First-principles data

## ZrSSe (C2/m, monoclinic), 2D slab, number of layers: 1
DFT-LDA results
electron affinity χ: 5.57 eV

## CuPt-ordered Ga0.5Al0.5As(11-20) slab, slab thickness = 4.0 Å
DFT-LDA results
ionization potential (IP): 5.55 eV

## K3ZnH5 (I4/mcm), neutral K vacancy (10-fold site), 36-atom cell, from the pure elements
DFT (PBE) results
remark: doubtful: it includes the strain energy of another functional's geometry
formation enthalpy: 3.45 eV

## ordered GaAs0.8Sb0.2(010) slab (Cm, monoclinic), slab thickness = 8.2 Å
PET-OMAD-S+D3(BJ) (machine-learned potential) results
surface energy per unit area: 0.87 J/m2

## WRuO4(100) slab (P-421m, tetragonal), slab thickness = 7.1 Å
DFT (PBE) results
remark: doubtful: the gap is so narrow that the bands may be crossed or inverted
calculated band gap: 0.03 eV

## vanadium dioxide (Pnma, orthorhombic)
MS2 results
calculated largest energy gap near the Fermi level: 1.232 eV
calculated E_LUMO − E_HOMO: 0.106 eV
measured: VO2 (monoclinic, P21/c): optical gap = 0.62 eV (semiconducting phase, just below the 340 K transition, optical measurements)

## GeSi9 (Cm), neutral Si interstitial, 30-atom cell, Ge-rich
AM05 results
remark: doubtful: it includes the strain energy of another functional's geometry
formation enthalpy: 3.06 eV

## ordered MoSe0.5Te1.5 (Pmm2, orthorhombic)
rev-vdW-DF2 results
a: 3.476 angstrom
lattice parameter b: 13.88 angstrom
c-axis lattice parameter: 6.017 angstrom
mass density: 7.479 g/cc
mean NN distance: 2.666 angstrom
average nearest-neighbor distance around Mo (CN = 6): 2.685 angstrom

## WN2 (P-6m2)
r2SCAN meta-GGA results
volume: 9.5 Å³ per atom
measured: WN2 (R-3m): volume = 13.18 Å³/atom (diffraction)

## rock-salt scandium nitride(110) slab (Fm-3m, cubic), slab thickness = 9.6 Å
DFT (PBE) results
ionization potential (IP): 3.41 eV

## RhPd2, (0001) slab, t_film ≈ 14 Å, surface ∥ parent {111}_cubic
DFT (PBE) results
calculated band gap: 0.00 eV

## ordered Mg0.5Zn0.5O(11-20) slab (R-3m, rhombohedral), slab thickness = 4.5 Å
DFT (PBE) results
calculated direct gap E_g,dir: 0.323 eV
measured: Mg0.5Zn0.5O (alloy, P63mc): band gap = 4.5 eV (film)

## diamond-cubic Ge (Fd-3m)
DFT (PBEsol) results
Poisson's ratio from the Hill-averaged bulk and shear moduli: 0.219
polycrystalline longitudinal sound velocity: 4.996 km/s
S-wave velocity of the polycrystalline material: 2.997 km/s
Debye temperature from elastic constants: 347.1 K
measured: Poisson's ratio = 0.28, longitudinal speed of sound = 5400 m/s, or 5.4 km/s, transverse speed of sound = 3.1 km/s (293 K), Debye temperature = 374 K

## TiTaSi4(010) slab (Amm2, orthorhombic), slab thickness = 3.5 Å
DFT (PBEsol) results
density of states N(E) averaged over approximately E_F ± 0.2 eV: 0.978 states/eV per atom

## orthorhombic NiGe (Pnma), (100) surface, 7.9 Å film
DFT (PBE) results
density of states N(E) averaged over approximately E_F ± 0.2 eV: 0.568 states/eV per atom

## WTiO4 (Imm2), (100) surface, 8.0 Å film
r2SCAN meta-GGA results
density of states N(E) averaged over approximately E_F ± 0.2 eV: 0.183 states/eV per atom
spin polarization P close to the Fermi level: 96.24 %
highest spin moment of any atom: 1.226 Bohr magnetons